Benchmark for RbAu4In6 (P-6m2)

### Lattice constant c
| source | value | notes |
|---|---|---|
| DFT (r2SCAN) | 4.437 Å | calculated |
| measured | 4.486 Å | 293 K, X-ray diffraction |

### Lattice constant a
| source | value | notes |
|---|---|---|
| DFT (r2SCAN) | 8.192 Å | calculated |
| measured | 8.079 Å | 293 K, X-ray diffraction |

### Volume
| source | value | notes |
|---|---|---|
| DFT (PBE) | 24.68 Å³/atom | calculated |
| PET-OMat-S (machine-learned potential) | 24.59 Å³/atom | calculated |
| DFT (r2SCAN) | 23.6 Å³/atom | calculated |
| SevenNet-l3i5 (machine-learned potential) | 24.8 Å³/atom | calculated |
| DFT (PBEsol) | 23.04 Å³/atom | calculated |
| measured | 23.05 Å³/atom | 293 K, diffraction |